Calculated properties

With PBE against the same mixture, we obtain for the potassium nickel sulfide KNi2S3 (R-3m, rhombohedral) (compare: mixture) an energy in PBE above the mixture of its competing phases of -9 meV per atom. Calculations on HfCO4 (I41/amd, tetragonal) with PBE yield a density of 7.42 g/cm³, an energy above competing phases of 172 meV/atom and a cohesive energy of 6.69 eV/atom. Calculations on CsBa2ZrS4F (I4/mcm, tetragonal) with r²SCAN yield a formation energy of -2.29 eV/atom. Calculations on the dysprosium gold antimonide Dy3Au3Sb4 (I-43d, cubic) with PBE (remark: 4f moments left out) yield a magnetic moment of 0.00 μB/atom. Calculations on the barium cadmium silicide BaCdSi (I41md, tetragonal) with r²SCAN yield a volume of 29.7 Å³/atom. With r²SCAN+rVV10, we obtain for the cesium gold scandium bromide Cs2AuScBr6 (I4/mmm, tetragonal) (no spin) a formation energy of -1.61 eV/atom. Calculations on TlSbTe2 (P-1, triclinic) with HSE06 yield a computed band gap of 0.72 eV. Calculations on the tin germanide SnGe9 (I-4, tetragonal) with HSE06 yield a computed least direct gap of 0.50 eV. Experiment gives Ge0.9Sn0.1 (alloy, Fd-3m) a smallest direct gap of 0.53 eV (film, 59 nm, 82 K, photovoltage spectroscopy). With r²SCAN+U, we obtain for the sodium copper nickel fluoride Na2CuNiF6 (P21/c, monoclinic) a volume of 11.4 Å³/atom. Calculations on Si4B28O29S14 (P3, trigonal) with r²SCAN+rVV10 yield a density of 2.36 g/cm³ and a cohesive energy of 6.11 eV/atom. With PBE, we obtain for the Mg-Co-Ga compound MgCoGa2 (Pnma, orthorhombic) a volume of 15.6 Å³/atom. With r²SCAN, we obtain for the copper iron tin sulfide Cu2FeSnS4 (Pmn21, orthorhombic) a density of 4.51 g/cm³, an energy above competing phases of 31 meV/atom and a cohesive energy of 3.91 eV/atom. Experimentally, Cu2FeSnS4 (stannite, I-42m) has a density of 4.5 g/cm³. With LDA, we obtain for the thorium telluride ThTe2 (P-3m1, trigonal) (compare: structure) a volume in LDA of 37.26 Å³ per atom and a formation energy in LDA of -1.046 eV per atom. With r²SCAN, we obtain for the titanium zinc germanide Ti6ZnGe (Fm-3m, cubic) (species: GaAs) an energy given off on taking up solid GaAs of 3.4 eV per formula unit of GaAs and a mass that the first step takes up as GaAs of 13.6 %. Calculations on the barium bismuth tantalum oxide BaBi2Ta2O9 (I4/mmm, tetragonal) with r²SCAN yield a density of 9.18 g/cm³, an energy above competing phases of 16 meV/atom and a cohesive energy of 5.99 eV/atom. With r²SCAN+U+rVV10, we obtain for the chromium molybdenum bromide CrMoBr6 (P42/m, tetragonal) a largest atomic moment of 2.85 μB, a magnetisation of 0.00 T and a lead of parallel spins over the best other order of -53 meV per magnetic atom.